DFT results

Stillinger-Weber (force field) predicts that ordered CdSe₀.₂₅Te₀.₇₅ [Cm] (-2.4% biaxial strain in the (100) plane) has an energy relative to the unstrained cell of 10.57 meV/atom and a mean in-plane stress, positive in tension of -2.225 GPa.

PBE gives V₄Ni₄PbSi₃ [P4̄3m] a density of states within about 0.4 eV of the Fermi level of 0.902 states/eV per atom, a spin polarisation near the Fermi level of 76.65 % and a largest spin moment on one atom of 1.288 μB.

PBEsol gives ordered Mg₀.₅Cd₀.₂₅Zn₀.₂₅S [Pm] (+0.75% biaxial strain in the (010) plane) a hole mass (harmonic mean over directions) of 0.446 m_e, an energy relative to the unstrained cell of 0.679 meV/atom and a mean in-plane stress, positive in tension of 0.769 GPa.

PBE+D3(BJ) gives ordered Ga₂Se₁.₅Te₁.₅ [P2/m] a mean distance from the Ga site to its 6 nearest neighbours of 2.747 Å.

PBEsol gives InAl [R-3m] a density of states within about 0.2 eV of the Fermi level of 0.444 states/eV per atom and a mean Fermi velocity of 13.51 10⁵ m/s.

PBE predicts that trititanium aluminide (Ti₃Al) [P6₃/mmc] (-2.25% biaxial strain in the (0001) plane) has a calculated band gap of 0.0 eV. As measured, unstrained Ti3Al (P63/mmc) has a band gap of 0 eV (metallic, no gap).

PBEsol gives SnSrHfTiO₆ [Pmm2] (remark: doubtful) a lattice constant c of 4.205 Å.

PBEsol gives a 2D sheet of HfTiMoS₆ a mean distance to the nearest neighbour of 2.430 Å, a height between the outermost atoms of 2.982 Å, a lattice constant a of 5.827 Å and a mean distance from the Ti site to its 6 nearest neighbours of 2.420 Å.

PET-OMAD-S (machine-learned potential) gives SrScB₄C₄ [P4/m] (remark: without LO-TO splitting) a top optical phonon of 1335 cm⁻¹.

r2SCAN gives IrCu2Al6 [P2/m] a lattice constant a of 5.067 Å, a lattice constant b of 4.230 Å, a lattice constant c of 6.889 Å, a density of 5.432 g/cm³, a mean distance to the nearest neighbour of 2.500 Å and a β of the conventional cell of 94.94 °.

PBEsol predicts that Co6Pd [P-3m1] (-1.5% biaxial strain in the (0001) plane) has a lattice constant a of 2.481 Å, a lattice constant c of 28.46 Å, a density of 10.07 g/cm³, a mean distance to the nearest neighbour of 2.425 Å, a shortest distance from Pd to its first shell of neighbours of 2.481 Å and a longest distance from Pd to its first shell of neighbours of 2.645 Å.

MACE-MPA-0 (machine-learned potential) predicts that Na₆S₅O [P3] has a volume of 23 Å³ per atom.

GW (G0W0@PBE) gives ordered Sn₀.₅Si₀.₅O₂ [Cmmm] (+1% uniaxial strain along [001], other dimensions held) a calculated band gap of 3.5 eV.

PBEsol predicts that cubic LaAlO3 [Pm-3m] (+2.4% biaxial strain in the (111) plane, other dimensions held) has a mean electron mass of 0.54 electron masses.

PBE gives CoPd [R3̄m] a density of states within about 0.2 eV of the Fermi level of 1.147 states/eV per atom, a mean Fermi velocity of 3.441 10⁵ m/s, a spin polarisation near the Fermi level of -74.85 %, a largest spin moment on one atom of 1.969 μB and an energy relative to the P3m1 structure of 38.70 meV/atom. When CoPd (phase not stated) is measured, the ordered moment is 2 μB (for Co, neutron diffraction).

LDA predicts that ordered Ga₀.₅Al₀.₅Sb [P3m1] has an energy of formation of -0.1 eV per atom.

SevenNet-l3i5 (machine-learned potential) gives Fe₃PbSn [R3̄m] (+5.4% shear strain between [0001] and [1-100]) an energy relative to the unstrained cell of 3.636 meV/atom and a shear stress of 1.266 GPa.

PBE predicts that Au₃In₂Sn₃ [Pm] has a density of states within about 0.2 eV of the Fermi level of 0.431 states/eV per atom.

r2SCAN gives BeTeO4 [I-4] a shear modulus (Hill average) of 18.98 GPa, a Young's modulus (Hill average) of 45.05 GPa, an elastic constant C11 of 57.64 GPa, an elastic constant C12 of -10.15 GPa and an elastic constant C13 of 19.70 GPa.

PBEsol gives TaCoCu [Imma] a density of states within about 0.2 eV of the Fermi level of 1.202 states/eV per atom.

PBE gives BaHgTe₂ [R3̄m] (remark: without LO-TO splitting) a top optical phonon of 104 cm⁻¹.

PET-OMat-S (machine-learned potential) predicts that LiCdBi [F4̄3m] has a volume of 28 Å³ per atom.

r2SCAN predicts that LiLa₄CoO₈ [Cmmm] has a largest spin moment on one atom of 1.760 μB.

PBE predicts that NaLiSe [F4̄3m] (-0.75% biaxial strain in the (001) plane) has a static permittivity of 8.

PBE gives Fe2Co3Ni3 [Pmmm] (+3% biaxial strain in the (001) plane) a net moment of 1.5 μB per atom.

MS2 gives Cd₃SeTe₂ [P3̄m1] a volume of 25 Å³ per atom.

r2SCAN+D3(BJ) gives In3GaS4 [Pm] a volume of 25 Å³ per atom.

PBE predicts that a 2D sheet of nickel monoxide (NiO) (+0.8% uniaxial strain in its plane, at right angles to a shortest lattice vector) has a mean distance to the nearest neighbour of 1.922 Å, a height between the outermost atoms of 0.000 Å, a shortest distance from O to its first shell of neighbours of 1.922 Å, a longest distance from O to its first shell of neighbours of 1.922 Å and a transverse strain in the plane of -0.420 %.

r2SCAN predicts that nickel monosilicide (NiSi) [Pmmn] has a lattice constant a of 2.948 Å, a lattice constant b of 3.284 Å, a lattice constant c of 4.671 Å, a density of 6.374 g/cm³ and a mean distance to the nearest neighbour of 2.335 Å. As measured, it has a = 3.021 Å (synchrotron powder XRD, on the paper's own axes). As measured, NiSi (B31 (MnP type), Pnma) has a density of 5.86 g/cm³.

PBEsol predicts that NaScNi₄Si₂ [P6̄m2] has a density of states within about 0.2 eV of the Fermi level of 0.576 states/eV per atom.

SevenNet-0 (machine-learned potential) gives ordered Sn₀.₅Ge₀.₅Ti₂O₆ [C2] a lowest optical phonon at the zone centre (negative if imaginary) of 24.22 cm⁻¹.

PBE0@PBE gives CsAlSeTe [Fmmm] (+3% uniaxial strain along [010]) a calculated smallest direct gap of 3.780 eV.